{"compound": "V2SiGe", "space_group": "Fm-3m", "system": "at 12 GPa", "method": "DFT-r2SCAN", "density of electronic states g(E) within roughly 0.2 eV on either side of the Fermi level [states/eV per atom]": 1.002, "average Fermi velocity [10⁵ m/s]": 3.388}
{"compound": "Ni₃P₂", "space_group": "P-4m2, no. 115", "method": "TM", "density of electronic states g(E) within roughly 0.2 eV on either side of the Fermi level [states/eV per atom]": 0.752}
{"compound": "Ta₂MoFe", "space_group": "Fm-3m, no. 225", "method": "DFT (LDA)", "density of electronic states g(E) within roughly 0.2 eV on either side of the Fermi level [states/eV per atom]": 0.511, "average Fermi velocity [10⁵ m/s]": 3.051}
{"compound": "Cu₂TiN₂", "space_group": "P-3m1, no. 164", "method": "DFT-PBEsol", "density of electronic states g(E) within roughly 0.2 eV on either side of the Fermi level [states/eV per atom]": 0.167, "Voigt–Reuss–Hill shear modulus [GPa]": 96.35, "E_Hill [GPa]": 248.8, "elastic constant C11 [GPa]": 381.3, "elastic constant C12 [GPa]": 128.5, "elastic constant C13 [GPa]": 144.1}
{"compound": "YPd₂Al₃", "space_group": "P6/mmm, no. 191", "method": "rev-vdW-DF2", "density of electronic states g(E) within roughly 0.2 eV on either side of the Fermi level [states/eV per atom]": 0.424}
{"compound": "Ir3CuAl3", "space_group": "R3m", "system": "-3.6% biaxial strain in the (10-10) plane", "method": "DFT-r2SCAN", "density of electronic states g(E) within roughly 0.2 eV on either side of the Fermi level [states/eV per atom]": 0.554, "strain-induced change in total energy [meV/atom]": 52.25, "mean in-plane normal stress in the tension-positive convention [GPa]": -17.63}
{"compound": "Zr₂TiWSi₄", "space_group": "Pm, no. 6", "system": "+2.25% isotropic strain within the (001) plane", "method": "DFT (LDA)", "density of electronic states g(E) within roughly 0.2 eV on either side of the Fermi level [states/eV per atom]": 0.614}
{"compound": "ZrMoSi", "space_group": "I4/mmm, no. 139", "method": "DFT-HSE06", "density of electronic states g(E) within roughly 0.2 eV on either side of the Fermi level [states/eV per atom]": 0.368}
{"compound": "Hf₂VS₂Se₄", "space_group": "P3m1, no. 156", "method": "MS1", "density of electronic states g(E) within roughly 0.2 eV on either side of the Fermi level [states/eV per atom]": 0.224, "spin polarisation of the electronic states near the Fermi level [%]": 69.43, "max. atomic spin moment m_s [μB]": 1.467}
{"compound": "VCu₃", "space_group": "P6₃/mmc, no. 194", "method": "mBEEF", "density of electronic states g(E) within roughly 0.2 eV on either side of the Fermi level [states/eV per atom]": 0.902, "max. atomic spin moment m_s [μB]": 2.371}
{"compound": "Ti₆CdSn", "space_group": "Pmm2, no. 25", "system": "in the Ti₆InSn lattice", "method": "vdW-DF-C09", "density of electronic states g(E) within roughly 0.2 eV on either side of the Fermi level [states/eV per atom]": 0.980}
{"compound": "CuO (cupric oxide)", "space_group": "P3m1, no. 156", "method": "DFT-PBEsol", "density of electronic states g(E) within roughly 0.2 eV on either side of the Fermi level [states/eV per atom]": 1.171}
{"compound": "CuZrP₂", "space_group": "P4/nmm, no. 129", "system": "at p = 6 GPa", "method": "WC", "density of electronic states g(E) within roughly 0.2 eV on either side of the Fermi level [states/eV per atom]": 0.325}
{"compound": "In₂B₃N₃P₂", "space_group": "I-4m2, no. 119", "method": "DFT (LDA)", "density of electronic states g(E) within roughly 0.2 eV on either side of the Fermi level [states/eV per atom]": 0.297}
{"compound": "AuCu₂AsSe₄", "space_group": "P-42m, no. 111", "method": "AM05", "density of electronic states g(E) within roughly 0.2 eV on either side of the Fermi level [states/eV per atom]": 0.613}
{"compound": "TaTiNi2", "space_group": "P4/mmm", "method": "LAK", "density of electronic states g(E) within roughly 0.2 eV on either side of the Fermi level [states/eV per atom]": 1.270, "average Fermi velocity [10⁵ m/s]": 3.029}
{"compound": "Ni₃Pb₄", "space_group": "R-3m, no. 166", "method": "DFT-r2SCAN", "density of electronic states g(E) within roughly 0.2 eV on either side of the Fermi level [states/eV per atom]": 0.502}
{"compound": "AgCu₄NiSn₂", "space_group": "Pm, no. 6", "system": "+2% isotropic strain within the (010) plane", "method": "DFT-r2SCAN", "density of electronic states g(E) within roughly 0.2 eV on either side of the Fermi level [states/eV per atom]": 0.379, "strain-induced change in total energy [meV/atom]": 5.083, "mean in-plane normal stress in the tension-positive convention [GPa]": 2.724}
{"compound": "Ti3MnPd4", "space_group": "P4/mmm", "system": "-2.4% biaxial strain in the (001) plane, other dimensions held", "method": "DFT-r2SCAN", "density of electronic states g(E) within roughly 0.2 eV on either side of the Fermi level [states/eV per atom]": 0.527, "strain-induced change in total energy [meV/atom]": 22.49, "mean in-plane normal stress in the tension-positive convention [GPa]": -10.57}
{"compound": "Ba₂Cu₄Sn₃Bi", "space_group": "P-4m2, no. 115", "system": "-2% isotropic strain within the (100) plane", "method": "DFT-PBEsol", "remark": "doubtful", "density of electronic states g(E) within roughly 0.2 eV on either side of the Fermi level [states/eV per atom]": 0.531}
{"compound": "YbMn2Ge2", "space_group": "I4/mmm", "measured": "ordered moment 3.03 μB (for Mn, at 10 K, by neutron diffraction, on a powder)", "method": "DFT-PBEsol", "remark": "not the ground state; 4f moments left out", "density of electronic states g(E) within roughly 0.2 eV on either side of the Fermi level [states/eV per atom]": 0.615, "spin polarisation of the electronic states near the Fermi level [%]": -22.48, "max. atomic spin moment m_s [μB]": 2.098}
{"compound": "Cu₃Ag", "space_group": "Pmmn, no. 59", "system": "in the Cu₃In lattice", "method": "DFT-HSE06", "density of electronic states g(E) within roughly 0.2 eV on either side of the Fermi level [states/eV per atom]": 0.246}
{"compound": "SrCuTe2", "space_group": "Cmcm", "method": "DFT-HSE06", "density of electronic states g(E) within roughly 0.2 eV on either side of the Fermi level [states/eV per atom]": 0.113}
{"compound": "MgTi₃N", "space_group": "Pm-3m, no. 221", "method": "WC", "density of electronic states g(E) within roughly 0.2 eV on either side of the Fermi level [states/eV per atom]": 0.628}
{"compound": "WC-type niobium nitride", "space_group": "P-6m2, no. 187", "method": "DFT (LDA)", "density of electronic states g(E) within roughly 0.2 eV on either side of the Fermi level [states/eV per atom]": 0.128}
{"compound": "NiPd5", "space_group": "C2/m", "method": "DFT-r2SCAN", "remark": "doubtful", "density of electronic states g(E) within roughly 0.2 eV on either side of the Fermi level [states/eV per atom]": 1.260, "spin polarisation of the electronic states near the Fermi level [%]": -73.44}
{"compound": "Y₄SeS₂", "space_group": "R-3m, no. 166", "method": "r²SCAN+D3(BJ)-ATM", "density of electronic states g(E) within roughly 0.2 eV on either side of the Fermi level [states/eV per atom]": 0.485}
{"compound": "Rh4Ir", "space_group": "R-3m", "method": "DFT-PBEsol", "density of electronic states g(E) within roughly 0.2 eV on either side of the Fermi level [states/eV per atom]": 1.205, "Voigt–Reuss–Hill shear modulus [GPa]": 187.2, "E_Hill [GPa]": 468.7, "elastic constant C11 [GPa]": 593.3, "elastic constant C12 [GPa]": 193.0, "elastic constant C13 [GPa]": 162.3}
{"compound": "V₆N", "space_group": "P-31m, no. 162", "system": "in the Mn₆N lattice", "method": "DFT-r2SCAN", "density of electronic states g(E) within roughly 0.2 eV on either side of the Fermi level [states/eV per atom]": 1.133}
{"compound": "TaAsTe", "space_group": "P4/nmm, no. 129", "system": "in the TaAsSe lattice", "method": "DFT-HSE06", "density of electronic states g(E) within roughly 0.2 eV on either side of the Fermi level [states/eV per atom]": 0.501}
{"compound": "PtCuAl6", "space_group": "P4/mmm", "system": "at 6 GPa", "method": "DFT-r2SCAN", "density of electronic states g(E) within roughly 0.2 eV on either side of the Fermi level [states/eV per atom]": 0.333}
{"compound": "MgTaRu₂", "space_group": "P4/mmm, no. 123", "method": "PBEsol+SOC", "density of electronic states g(E) within roughly 0.2 eV on either side of the Fermi level [states/eV per atom]": 0.582, "average Fermi velocity [10⁵ m/s]": 4.427, "Voigt–Reuss–Hill shear modulus [GPa]": 94.08, "E_Hill [GPa]": 240.9, "elastic constant C11 [GPa]": 362.8, "elastic constant C12 [GPa]": 137.0}